scheelite-type SrMoO4 (space group I41/a) (+4.5% shear strain between [001] and [110]) was studied in optB86b-vdW, where its calculated electronic band gap equals 3.7 eV.

Within HSE06@PBE, Li2TaNbO6 (space group R-3, rhombohedral) (under 4 GPa pressure) is found to have a calculated electronic band gap of 4.9 eV.

ordered Ta0.5Nb0.5N (space group Imm2, orthorhombic) (biaxial ε∥ = +3%, (001) plane) was studied in PBE, where its calculated electronic band gap equals 0.4 eV.

tetragonal BaTiO3 (space group P4mm) (-0.8% uniaxial strain along [001]) was studied in PBE, where its calculated electronic band gap equals 1.8 eV. Experiment gives unstrained BaTiO3 (tetragonal, P4mm) a band gap of 3.2 eV.

Within PBE, GeSb2Se4 (space group I-4m2, tetragonal) (under 6 GPa pressure) is found to have a calculated electronic band gap of 0.0 eV.

Within r²SCAN+D3(BJ), WSSe (space group P-6m2, hexagonal) is found to have a calculated electronic band gap of 0.3 eV. As measured, WSSe (P3m1) has an optical gap of 1.89 eV (film, 1 layer, 4 K, reflectance contrast and photoluminescence).

Within r2SCAN, ScZrRu3Ni3 (space group P-4m2, tetragonal) (under 5 GPa pressure) is found to have a calculated electronic band gap of 0.0 eV.

ordered Ge0.875Sn0.125 (space group P3m1, trigonal) was studied in PBE0 (remark: doubtful: the step to a band edge, which was taken from another method's bands, may not hold here), where its calculated electronic band gap equals 0.0 eV. Measurements on Ge0.875Sn0.125 (alloy, Fd-3m) find a band gap of 0.49 eV (film, 4 K, photoluminescence peak).

Within HSE06, aluminium nitride (AlN) (space group P-6m2, hexagonal) is found to have a calculated electronic band gap of 1.2 eV. In the lab, AlN (2H wurtzite, P63mc) shows a band gap of 6.3 eV (direct).

Within GW (G0W0@PBEsol), Mg2GeSiO6 (space group R3, rhombohedral) is found to have a calculated electronic band gap of 6.9 eV.

Cs4IrPtF12 (space group P-3m1) was studied in HSE06+D3(BJ), where its calculated electronic band gap equals 2.2 eV.

BiSbSe2Te (space group R3m, rhombohedral) was studied in HSE06, where its calculated electronic band gap equals 0.7 eV. When BiSbSe2Te (alloy, R-3m) is measured, the band gap is 0.26 eV (5 K, onset of infrared transmittance).

Within HSE06@PBE, Ge2SnZrO6 (space group Fm-3m, cubic) is found to have a calculated electronic band gap of 3.0 eV.

Within GLLB-SC, rutile germanium(IV) oxide (+0.75% uniaxial deformation along [001]) is found to have a calculated electronic band gap of 3.3 eV. In experiments on unstrained GeO2 (rutile, P42/mnm), the band gap is 4.6 eV.

Within revPBE, iron monoxide (FeO) (space group I-4m2, tetragonal) (under 3 GPa pressure) is found to have a calculated electronic band gap of 0.0 eV.

Within HSE06@PBE, LaBiAl2O6 (space group P4/mmm, tetragonal) is found to have a calculated electronic band gap of 4.3 eV.

ZnPbO3 (space group C2/m) was studied in revTPSS (remark: doubtful: the gap is so narrow that the bands may be crossed or inverted), where its calculated electronic band gap equals 0.1 eV.

KCs3BrICl2 (space group P4/mmm, tetragonal) (strained +4.5% in shear between [001] and [100]) was studied in LDA, where its calculated electronic band gap equals 3.9 eV.

SbSI (space group P21/m) (-1.5% uniaxial strain along [100], other dimensions held) was studied in PBE+D3(BJ), where its calculated electronic band gap equals 1.3 eV. Measurements on unstrained SbSI (paraelectric orthorhombic Pnma) find a band gap of 1.89 eV (single crystal, 300 K, optical absorption spectroscopy).

ordered In0.75Ga0.25S (space group Cm, monoclinic) (with the lattice vectors of In3GaSe4) was studied in PBE+D3(BJ), where its calculated electronic band gap equals 0.4 eV.

Li4NbO4 (space group I4/m, tetragonal) ((001) plane strained biaxially by +3%, remaining dimensions unchanged) was studied in PBEsol, where its calculated electronic band gap equals 0.0 eV.

Within GLLB-SC, ordered Sn1.5Ge1.5N4 (space group R-3m, rhombohedral) (biaxial ε∥ = +2.25%, (0001) plane) is found to have a calculated electronic band gap of 1.4 eV.

Within PBEsol, dibismuth tetroxide (BiO2) (space group P42/mnm, tetragonal) (under 8 GPa pressure) is found to have a calculated electronic band gap of 0.0 eV. Measurements on BiO2 (monoclinic, C2/c) at ambient pressure find an optical gap of 2.0 eV (powder, UV-Vis diffuse reflectance).

Within PBEsol, HfZrTi2O8 (space group Pmmm, orthorhombic) (biaxial ε∥ = +2%, (001) plane) is found to have a calculated electronic band gap of 1.7 eV.